Calculated properties

| formula | space group | system | measured | method | electron affinity (EA) [eV] |
|---|---|---|---|---|---|
| α-GeSe | Pnma | sheet, 1 layer | GeSe (Pnma): electron affinity 4.27 eV (ionisation energy less the band gap) | SCAN | 3.39 |
| BaCd2P2 | P-3m1 | (10-11) surface, 10.3 Å film | - | PBE | 2.73 |